Calculated properties

We ran DFT (PBEsol) on LiPtGa [P-3m1] and found that its volume is 13.8 Å³/atom.

When CaLa4Ti4O15 [P-3c1] is calculated with DFT (PBEsol), the volume is 11.9 Å³/atom.

We ran DFT (r2SCAN) on Ta2WCN2 [P3m1, trigonal] and found that its volume is 10.7 Å³/atom.

We ran DFT (r2SCAN) on MgAu2O4 [P2_1/c, monoclinic] and found that its volume is 12.2 Å³/atom.

We ran DFT (r2SCAN) on In2BiTe [P4/mmm] and found that its volume is 30.4 Å³/atom.

When Sc3BN [R-3m, rhombohedral] is calculated with DFT (PBEsol), the volume is 14.7 Å³/atom.

We ran DFT (r2SCAN) on Pb2Ga4SiO10 [Fdd2] and found that its volume is 16.4 Å³/atom.

When Ti3Ni20P6 [Fm-3m] is calculated with DFT (PBEsol), the volume is 11.2 Å³/atom.

When Zn2SiO4 phase III is calculated with DFT (r2SCAN), the volume is 12.4 Å³/atom. When Zn2SiO4 (R-3) is measured, the volume is 12.42 Å³/atom (diffraction).

When MgZn2S3 [Imm2, orthorhombic] is calculated with r2SCAN+rVV10, the volume is 20.4 Å³/atom.

We ran rev-vdW-DF2 on Ca2SbI [R3m] and found that its volume is 34.8 Å³/atom.

When Mg3CrV2F12 [P-1, triclinic] is calculated with DFT (r2SCAN), the volume is 11.7 Å³/atom.

We ran r2SCANh on BaTa2O6 [C2/m, monoclinic] and found that its volume is 15.6 Å³/atom.

When Ti4Ru7As6 [Im-3m, cubic] is calculated with DFT (r2SCAN), the volume is 14.9 Å³/atom.

We ran DFT (r2SCAN) on PON [Cc, monoclinic] and found that its volume is 12.5 Å³/atom.

When Pb7Sb2F20 [P-1, triclinic] is calculated with r2SCAN+rVV10, the volume is 16.4 Å³/atom.